formula & space group & system & functional & remark & result & lab value \\
\hline
NaMgGeSe3 & P-31m & - & r²SCAN+rVV10 & - & mean atomic volume 23.8 A^3/atom & - \\
BaMg2Sb2 & Pnma, no. 62 & - & r²SCAN+rVV10 & - & E_form -0.92 eV per atom & - \\
Mg15Os6Sb2H36 & P-3m1, no. 164 & - & r²SCAN & - & crystallographic density Dx 5.19 g/cc; ΔE vs. competing phases 3 meV per atom; energy of cohesion 3.18 eV per atom & - \\
CuPdO2 & Pmmm & (100) surface & r²SCAN & - & specific surface energy 1.02 J m⁻² & - \\
AlB4O6N & P6_3mc, no. 186 & - & HSE06 & - & theoretical direct band gap 9.74 eV & - \\
YOBr & R-3m & - & DD-r²SCANH with spin-orbit coupling & - & theoretical energy gap 5.93 eV & - \\
Be4AsTe2I & I-4 & (102) surface & r²SCAN+rVV10 & - & semilocal ionisation potential IP = E_vac − EV 5.52 eV; semilocal EA 3.65 eV & - \\
SnS, doped with 10^16.3 cm⁻³ K, grown at 300 °C with anion share 0.7 & - & - & VASP (PBEsol with hybrid band edges) & - & log10 p (cm^-3) 17.72; acceptor ionization energy EA 0.00140 eV; log₁₀ solid solubility (cm⁻³) 19.15; thermodynamic supersaturation -0.491 eV & - \\
TlNO2 & Amm2 & (100) surface & r²SCAN+rVV10 & perhaps lowered by a distortion & specific surface energy 0.30 J m⁻² & - \\
zinc(II) oxide & F-43m, no. 216 & (110) face & band alignment in G0W0 (on r²SCAN's bands) & - & G0W0 ionization potential 7.48 eV; electron affinity χ of the lowest-energy surface from G_0W_0 4.72 eV & ZnO (P63mc): ionisation energy 7.82 eV (photoemission threshold), electron affinity 4.42 eV (photoemission ionisation energy minus band gap) \\
MoS2: monolayer MoS2 with 2 Mo and 1 Pd added, structure 3610f2 & - & - & our DFT code (PBEsol) & - & net change in energy since the start 2.50 eV & - \\
BaCuSb & P6_3/mmc, no. 194 & (10-10) face & r²SCAN & - & specific surface energy 0.61 J m⁻² & - \\
WSe3Cl & P-1, no. 2 & (010) face & r²SCAN+rVV10 & perhaps lowered by a distortion & specific surface energy 0.17 J m⁻² & - \\
CsInTi2O6 & P-1, no. 2 & - & r²SCAN+rVV10 & - & crystallographic density Dx 4.81 g/cc; ΔE vs. competing phases 25 meV per atom; energy of cohesion 5.85 eV per atom & - \\
Rb3ScAs2 & Ibam, no. 72 & - & HSE06 & - & theoretical energy gap 1.27 eV & - \\
TbSc2Ni3Sb3 & I-4m2, no. 119 & - & r²SCAN & - & E_form -0.98 eV per atom & - \\